{"formula": "SnSi3Ge4", "sg": "Amm2", "case": "-2% biaxial strain in the (001) plane", "xc": "PBE", "volume [Å^3/atom]": 23}
{"formula": "Ti3W2Si3", "sg": "P63/mcm, hexagonal", "xc": "optB88-vdW", "mean density of states in a window of roughly ±0.4 eV centred on E_F [states/eV per atom]": 0.691}
{"formula": "MnFe2Ni", "sg": "P4/mmm, tetragonal", "case": "-2% uniaxial deformation along [001]", "xc": "LDA", "remark": "doubtful", "volume [Å^3/atom]": 10}
{"formula": "NbSnTe4", "sg": "P2/m, monoclinic", "xc": "PBE+rVV10L", "mean density of states in a window of roughly ±0.2 eV centred on E_F [states/eV per atom]": 0.466}
{"formula": "RePdAgIn", "sg": "F-43m, cubic", "xc": "revPBE", "magnetic moment [μ_B/atom]": 0.6}
{"formula": "BCT-ZnO", "case": "ε_biax = -0.5% in the (001) plane", "expt.": "unstrained ZnO (P63mc): density = 5.61 g/cm³ (theoretical density)", "xc": "PBE", "lattice parameter along the a axis [Å]": 5.594, "c lattice constant [Å]": 3.303, "ρ_calc [g/cc]": 5.228, "average nearest-neighbor distance [Å]": 1.969, "minimum distance from Zn to its nearest neighbors [Å]": 1.969, "longest center-to-vertex distance in the Zn coordination polyhedron [Å]": 2.039}
{"formula": "cubic AgTaO3", "case": "-3% biaxial strain in (001), no Poisson relaxation", "xc": "HSE06@PBE", "theoretical bandgap [eV]": 3.5}
{"formula": "CaAl2Si2", "sg": "P4mm, tetragonal", "expt.": "CaAl2Si2 (P-3m1): volume = 21.11 Å³/atom (diffraction)", "xc": "PET-OMat-S (machine-learned potential)", "volume [Å^3/atom]": 24}
{"formula": "Mo6NiSe8", "sg": "R-3, rhombohedral", "xc": "MACE-MPA-0 (machine-learned potential)", "volume [Å^3/atom]": 20}
{"formula": "Cd4Mn2S3Se3", "sg": "P3m1, trigonal", "case": "lattice fixed to that of Cd4Zn2S3Se3", "xc": "r²SCAN", "average nearest-neighbor distance [Å]": 2.496, "Mn-site bond length averaged over the 4 nearest neighbours [Å]": 2.485}
{"formula": "Pt5SbPb", "sg": "P4/mmm, tetragonal", "xc": "PET-MAD-S 1.6 (machine-learned potential)", "formation energy per atom [eV/atom]": -0.1}
{"formula": "TiMo6Al", "sg": "Pm-3, cubic", "case": "+3% uniaxial deformation along [111]", "xc": "LDA (VWN)", "mean density of states in a window of roughly ±0.2 eV centred on E_F [states/eV per atom]": 0.712}
{"formula": "WNbC2", "sg": "Pmm2, orthorhombic", "xc": "PET-MAD-S 1.6 (machine-learned potential)", "formation energy per atom [eV/atom]": -0.3}
{"formula": "Na2YAuCl6", "sg": "Fm-3m, cubic", "xc": "PBE", "lattice parameter along the a axis [Å]": 10.64, "ρ_calc [g/cc]": 3.005, "average nearest-neighbor distance [Å]": 2.854, "minimum distance from Cl to its nearest neighbors [Å]": 2.616, "longest center-to-vertex distance in the Cl coordination polyhedron [Å]": 2.703}
{"formula": "CuNbO2S", "sg": "Cc, monoclinic", "xc": "r²SCAN", "remark": "doubtful: it includes the strain energy of another functional's geometry", "formation energy per atom [eV/atom]": -1.7}
{"formula": "NaLiBi2Hf4O12", "sg": "Pm", "xc": "PBEsol", "hole conductivity effective mass (directional harmonic mean) [m₀]": 0.931}
{"formula": "SnHfSiO6", "sg": "P2", "case": "-1.5% uniaxial strain along [010]", "xc": "LDA", "longest center-to-vertex distance in the O coordination polyhedron [Å]": 1.917, "average transverse strain [%]": 0.682}
{"formula": "Rb2MnF6", "sg": "Fm-3m, cubic", "case": "ε_biax = +1.6% in the (111) plane", "xc": "PBEsol", "magnetic moment [μ_B/atom]": 0.3}
{"formula": "Sr2TiPbO6", "sg": "P4/mmm, tetragonal", "xc": "MACE-MPA-0 (machine-learned potential)", "remark": "without LO-TO splitting", "highest optical phonon frequency at Γ [cm-1]": 715}
{"formula": "LiAg3Ir2O6", "sg": "C2/m, monoclinic", "case": "-2% uniaxial deformation along [010]", "xc": "PBEsol", "mean density of states in a window of roughly ±0.4 eV centred on E_F [states/eV per atom]": 0.481, "degree of spin polarisation around E_F [%]": -39.28, "maximum site-projected spin moment [μ_B]": 0.619}
{"formula": "NaAg4Sb2", "sg": "R-3m, rhombohedral", "xc": "PBE", "volume [Å^3/atom]": 23}
{"formula": "HgZnSSe", "sg": "R3m", "case": "-1.5% biaxial strain in the (0001) plane", "xc": "PET-OMat-S (machine-learned potential)", "strain energy E_s [meV per atom]": 3.560, "mean in-plane normal stress in the tension-positive convention [GPa]": -1.535}
{"formula": "Li3ZnSn", "sg": "R3m, rhombohedral", "case": "+3.6% uniaxial deformation along [0001]", "xc": "r²SCAN", "mean density of states in a window of roughly ±0.2 eV centred on E_F [states/eV per atom]": 0.206}
{"formula": "Zr2SnPtS8", "sg": "C2/m, monoclinic", "case": "ε_biax = -1.2% in the (100) plane", "xc": "PET-OMAD-S (machine-learned potential)", "volume [Å^3/atom]": 21}
{"formula": "Ga2SbCl", "sg": "R-3m", "xc": "PET-OMat-S (machine-learned potential)", "volume [Å^3/atom]": 26}
{"formula": "Sn7ZnO8", "sg": "Pmm2, orthorhombic", "xc": "r2SCAN+D3(BJ)", "CBM effective mass [m₀]": 0.41}
{"formula": "FeCoPdNi", "sg": "Pmmm, orthorhombic", "case": "strained +2.4% in shear between [001] and [100]", "xc": "PBEsol", "average nearest-neighbor distance [Å]": 2.525, "minimum distance from Ni to its nearest neighbors [Å]": 2.525, "longest center-to-vertex distance in the Ni coordination polyhedron [Å]": 2.595}
{"formula": "K4HF3", "sg": "P4/mmm, tetragonal", "xc": "PBE+D3", "remark": "doubtful; without LO-TO splitting", "highest optical phonon frequency at Γ [cm-1]": 701}
{"formula": "LiAuBr2", "sg": "R-3m, rhombohedral", "xc": "PBEsol", "theoretical lowest direct bandgap [eV]": 1.135}
{"formula": "InAlAsP", "sg": "Pmn21", "xc": "PBEsol", "ρ_calc [g/cc]": 4.274, "average nearest-neighbor distance [Å]": 2.428, "lattice parameter along the a axis [Å]": 4.090, "lattice parameter b [Å]": 8.151, "c lattice constant [Å]": 5.773, "Al-site bond length averaged over the 4 nearest neighbours [Å]": 2.441}
{"formula": "Sr2Mg2MnF10", "sg": "C2/m, monoclinic", "xc": "r²SCAN", "maximum site-projected spin moment [μ_B]": 4.610}
{"formula": "Pb2ZrTaO6", "sg": "P4/mmm, tetragonal", "xc": "PBEsol", "mean density of states in a window of roughly ±0.2 eV centred on E_F [states/eV per atom]": 0.435}